{"formula": "tetragonal Ta3Nb2Ag", "sg": "P4/mmm, No. 123", "xc": "DFT (r2SCAN)", "volume [Å³ per atom]": 18}
{"formula": "tetragonal ZnAl2Se4", "sg": "P-42m, No. 111", "case": "-0.75% uniaxial strain along [110]", "xc": "SevenNet-l3i5 (machine-learned potential)", "volume [Å³ per atom]": 25, "measured": "unstrained ZnAl2Se4 (I-4): volume = 23.58 Å³/atom (diffraction)"}
{"formula": "tetragonal AgAlSiSe4", "sg": "I-4, No. 82", "case": "+1% uniaxial strain along [001]", "xc": "MS-B86bl", "volume [Å³ per atom]": 26}
{"formula": "orthorhombic LiHSe", "sg": "Ama2, No. 40", "xc": "PET-OMAD-S (machine-learned potential)", "remark": "doubtful: it relaxed to a cell whose proportions differ from the given one's by over 8%", "volume [Å³ per atom]": 17}